Computed values

- Sn$_{3}$WO$_{6}$ (P2$_{1}$/m): HSE06 average volume per atom 18.2 A^3/atom
- LaFe6Pd2TlSb24 (Fd-3): GGA-PBEsol average volume per atom 22.4 A^3/atom
- YNb$_{3}$O$_{6}$ (R32): HSE06 average volume per atom 12.6 A^3/atom
- LiBO$_{2}$ (P$\bar{4}$m2): r²SCAN average volume per atom 7.0 A^3/atom [measured: LiBO2 (P21/c): volume = 9.26 Å³/atom (diffraction)]
- Sc$_{2}$O (Fd$\bar{3}$m): GGA-PBEsol average volume per atom 15.1 A^3/atom
- C (Immm): r2SCAN+rVV10 average volume per atom 10.2 A^3/atom [measured: volume = 10.30 Å³/atom (diffraction)]
- MoOF$_{3}$ (Cm): r2SCAN+U+rVV10 average volume per atom 12.4 A^3/atom
- delta-BiB$_{3}$O$_{6}$: r²SCAN average volume per atom 8.8 A^3/atom [measured: BiB3O6 (C2): volume = 11.13 Å³/atom (diffraction)]
- LiOH (P4/nmm): r2SCAN+rVV10 average volume per atom 8.5 A^3/atom [measured: volume = 9.08 Å³/atom (diffraction)]
- BeAl$_{2}$SiP$_{4}$ (I$\bar{4}$): r²SCAN average volume per atom 18.5 A^3/atom
- Sb2O3 (Fd-3m): r2SCAN+rVV10 average volume per atom 17.1 A^3/atom [measured: volume = 17.10 Å³/atom (diffraction)]
- TiTaPt$_{4}$Zn$_{2}$ (P4/mmm): r²SCAN average volume per atom 15.0 A^3/atom